HSE06 predicts that hexagonal Sr₂NiCuSb₂ (space group P-6m2, #187) has a lowest ω_opt(Γ) (< 0 if imaginary) of 61.40 cm-1. PBEsol predicts that orthorhombic Mo₂Ru₃Cu₂Rh (space group Amm2, #38) has a ρ(300 K) of 24.5 uOhm cm. PBEsol predicts that hexagonal SrPt₂Zn₃ (space group P6/mmm, #191) (remark: without LO-TO splitting) has a highest-frequency Γ mode without LO–TO splitting of 226 cm-1. PBEsol+D3 predicts that tetragonal BeCdGe₂P₄ (space group I-4, #82) has a mh* (harmonic average over directions) of 0.223 m0. PET-OMat-S (machine-learned potential) predicts that tetragonal La₄Ag₃Zn (space group P4/mmm, #123) (at 8 GPa) (remark: without LO-TO splitting) has a highest-frequency Γ mode without LO–TO splitting of 146 cm-1. PBEsol+D3(BJ) predicts that orthorhombic Al₃GaSb₂Bi₂ (space group Fmm2, #42) (-2% uniaxial strain along [010]) has a calculated band gap Eg of 0.25 eV. r²SCAN gives cubic Zr₆ZnSn (space group Pm-3, #200) a mean atomic volume of 21.6 Å3/atom. LDA predicts that trigonal CaTa₂O₆ (space group P-31m, #162) has a mean atomic volume of 12.7 Å3/atom. Experiment gives CaTa2O6 (Pnma) a volume of 12.41 Å³/atom (diffraction). WC predicts that Co5Pd (space group P-3m1) (at 15 GPa) has a near-Fermi-level density of states (DOS, window half-width ≈ 0.2 eV) of 1.069 states/eV per atom, a DOS spin polarization near EF of -69.24 % and a largest atomic spin magnetic moment of 1.717 Bohr magnetons. GFN1-xTB (tight binding) gives orthorhombic ordered InAs₀.₈P₀.₂ (space group Imm2, #44) an aggregate shear-wave velocity VS of 1.706 km/s and a θD from the mean sound velocity of 189.2 K. PBEsol gives Y2PbSnO6 (space group R-3) (remark: doubtful) a mh* (harmonic average over directions) of 7.597 m0. PBEsol predicts that In3Al2As3Sb2 (space group R3m) has a formation energy from the elements of -0.16 eV/atom. MACE-MPA-0 (machine-learned potential) predicts that WRu4Al3 (space group I4/mmm) (-2.25% uniaxial strain along [100]) has a mean atomic volume of 13.9 Å3/atom. r²SCAN gives orthorhombic LaCo₃Pd₂ (space group Cmmm, #65) (-3% uniaxial strain along [010]) (remark: without LO-TO splitting) a highest-frequency Γ mode without LO–TO splitting of 287 cm-1. r²SCAN predicts that Y2TiRh3 (space group P4/mmm) has a calculated density of 8.149 g/cm^3, an average nearest-neighbor distance of 2.802 Å, a unit cell dimension a of 3.219 Å, a cell length c of 10.51 Å and an average distance from the Y site to its 14 nearest neighbors of 3.125 Å. PET-MAD-S 1.6 (machine-learned potential) predicts that orthorhombic Ta₂MoSi (space group Ama2, #40) has a lowest ω_opt(Γ) (< 0 if imaginary) of 112.9 cm-1.